| compound | symmetry | system | theory | remark | result | experiment |
|---|---|---|---|---|---|---|
| face-centered cubic iridium | - | [110], [001] shear strain component = +3% | PBEsol+SOC | - | computed band gap 0.00 eV | unstrained Ir (Fm-3m): band gap 0 eV (a metal, no gap) |
| As₄Nb₃Te₄V | C2, No. 5 | - | PBEsol | - | net magnetic moment 0.09 μB per atom | - |
| 3C-SiC | F-43m | - | AM05 | - | mean electronic relative permittivity 7.048; long-wavelength refractive index (mean over directions) 2.655; birefringence (extraordinary less ordinary index) 0.000 | electronic permittivity 6.52 (3C), refractive index 2.63 (β, at 589 nm); SiC (6-layer polytype, P63mc): size of the birefringence 0.043 (at 589 nm, Thibault's sodium-light value) |
| ordered AlP₀.₂Sb₀.₈ | R3m, No. 160 | - | OFR2 | - | hole mass (harmonic mean over directions) 0.223 m_e | - |
| 4H-zinc sulfide | P6₃mc, No. 186 | +0.5% (11-20) biaxial strain | HSE06 | doubtful: the reference from which the result counts may be unsound | strain normal to the (11-20) plane -0.075 % | - |
| Fe5Al3 | Cmmm | -0.75% uniaxial strain along [001] | BEEF-vdW | doubtful | volume 11.9 Å³ per atom | - |
| Ti3Ru3C4 | P3m1 | - | PBEsol | - | density of states within about 0.2 eV of the Fermi level 0.562 states/eV per atom | - |
| AlCoPtTi | F-43m, No. 216 | uniaxial strain ∥ [001]: -1.2% | PET-OMat-S (machine-learned potential) | - | energy relative to the unstrained cell 0.775 meV/atom; uniaxial stress, positive in tension -1.557 GPa | - |